HSEsol predicts that a (11-20)-oriented film of C1 F2 Y2 (thickness t ≈ 7 Å (ordered-cell indices), Lu substitution at the outermost Y sites) has a conduction band minimum below the vacuum level of 1.8 eV. DFT-r2SCAN predicts that the Bi2 Cl1 In1 S4 (010) surface (C2/m) (3.9 Å thin film) has a conduction band minimum below the vacuum level of 4.0 eV. TASK predicts that the ordered Rb<sub>0.5</sub>Na<sub>2.5</sub>As (010) surface (Immm) (8.9 Å thin film) has a conduction band minimum below the vacuum level of 0.9 eV. DFT-PBEsol gives the ordered In<sub>0.6</sub>Ga<sub>0.4</sub>As<sub>0.4</sub>Sb<sub>0.6</sub> (100) surface (I-4m2) (4.4 Å thin film) a conduction band minimum below the vacuum level of 4.2 eV. HSE06+D3 predicts that a two-dimensional crystal of ordered MoS<sub>1.5</sub>Te<sub>0.5</sub> (C2/m) (1L) (remark: doubtful) has a conduction band minimum below the vacuum level of 3.4 eV. DFT (LDA) predicts that a two-dimensional crystal of Cd1 P1 S1 Se2 (C2/m) (2 layers thick) has a conduction band minimum below the vacuum level of 4.5 eV. HSE12 gives the Ca1 Li1 Sb1 (001) surface (Pnma) (16.4 Å thin film) a conduction band minimum below the vacuum level of 1.6 eV. r²SCAN+SOC predicts that the Po1 Sr1 (001) surface (Fm-3m) (16.9 Å thin film) has a conduction band minimum below the vacuum level of 2.5 eV. sX-LDA gives a sheet of Ge2Si10H3 (with F for the outermost H) a conduction band minimum below the vacuum level of 6.7 eV. DFT-PBEsol predicts that the (100) surface of Ga2BN3 (Imm2) (7.4 Å film) has a conduction band minimum below the vacuum level of 3.7 eV. HSEsol gives the (100) surface of GeSi3 (P-4m2) (9.7 Å film, hydrogen-capped) a conduction band minimum below the vacuum level of 3.4 eV. DFT-PBEsol gives the S2 Se2 Sn1 Ti1 (110) surface (Imm2) (10.2 Å thin film) a conduction band minimum below the vacuum level of 5.4 eV. SOGGA predicts that the As3 Cd4 Na1 (11-20) surface (R-3m) (8.9 Å thin film) has a conduction band minimum below the vacuum level of 4.3 eV. DFT (LDA) predicts that the Al1 As1 S1 Zn1 (11-20) surface (R3m) (7.8 Å thin film) has a conduction band minimum below the vacuum level of 3.7 eV. DFT-PBEsol gives the Nb1 O4 Ru1 (110) surface (I4<sub>1</sub>md) (4.8 Å thin film) a conduction band minimum below the vacuum level of 6.6 eV. DFT-r2SCAN predicts that the (110) surface of KBaSb (F-43m) (8.6 Å film) has a conduction band minimum below the vacuum level of 2.1 eV. r²SCAN+D3(BJ)-ATM+SOC gives a two-dimensional crystal of ordered InSe<sub>0.5</sub>S<sub>0.5</sub> (Pmn2<sub>1</sub>) (2 layers thick) a conduction band minimum below the vacuum level of 4.4 eV. rev-vdW-DF2 predicts that the As1 Ba1 F1 (010) surface (C2/m) (6.7 Å thin film) has a conduction band minimum below the vacuum level of 2.4 eV. rev-vdW-DF2 predicts that a two-dimensional crystal of β-InSe (2 layers thick) has a conduction band minimum below the vacuum level of 4.9 eV. Measurements on InSe (layered, R3m) find an electron affinity of 4.45 eV (few layers). r²SCAN+D3(BJ) predicts that the (100) surface of Rb2MgClBr3 (Immm) (10.0 Å film) has a conduction band minimum below the vacuum level of 1.5 eV. DFT-HSE06 gives the Ca2 Cu1 Fe1 O3 Se1 (100) surface (P4/nmm) (7.6 Å thin film) (remark: doubtful) a conduction band minimum below the vacuum level of 3.2 eV. DFT-PBEsol gives the ordered In<sub>0.5</sub>Al<sub>0.5</sub>P<sub>0.5</sub>Sb<sub>0.5</sub> (11-20) surface (P3m1) (4.2 Å thin film) a conduction band minimum below the vacuum level of 3.7 eV. TASK predicts that the ordered PbSe<sub>0.5</sub>Te<sub>0.5</sub> (101) surface (P4/nmm) (8.4 Å thin film) has a conduction band minimum below the vacuum level of 3.1 eV. DFT-PBEsol predicts that the Ge1 Na1 P1 (11-20) surface (P6<sub>3</sub>mc) (9.0 Å thin film) has a conduction band minimum below the vacuum level of 3.4 eV. DFT-HSE06 predicts that the Al2 Fe1 Li1 O6 (010) surface (C2/m) (8.4 Å thin film) (remark: not the ground state) has a conduction band minimum below the vacuum level of 4.7 eV. HISS+SOC predicts that the Ba1 Bi1 Cd1 F1 (100) surface (P4/nmm) (9.3 Å thin film) has a conduction band minimum below the vacuum level of 2.2 eV. DFT-HSE06 gives the Ag2 S2 Sn1 Te1 (100) surface (Cmc2<sub>1</sub>) (12.3 Å thin film) a conduction band minimum below the vacuum level of 3.9 eV. DFT (LDA) gives the ordered In<sub>0.25</sub>Al<sub>0.75</sub>As<sub>0.75</sub>Sb<sub>0.25</sub> (11-20) surface (P3m1) (10.4 Å thin film) a conduction band minimum below the vacuum level of 4.0 eV. DFT-r2SCAN predicts that the (010) surface of Hg2Zn2S3Se (Cm) (8.0 Å film) has a conduction band minimum below the vacuum level of 4.3 eV. DFT-PBEsol predicts that the Au2 Ba1 Ge1 Te4 (010) surface (I222) (4.0 Å thin film) has a conduction band minimum below the vacuum level of 3.9 eV. DFT (LDA) gives a sheet of InGeTe3 (R-3) (2 layers) a conduction band minimum below the vacuum level of 4.8 eV. HSE03 gives the O2 Sn1 Zn1 (010) surface (Pm) (15.3 Å thin film) a conduction band minimum below the vacuum level of 2.9 eV.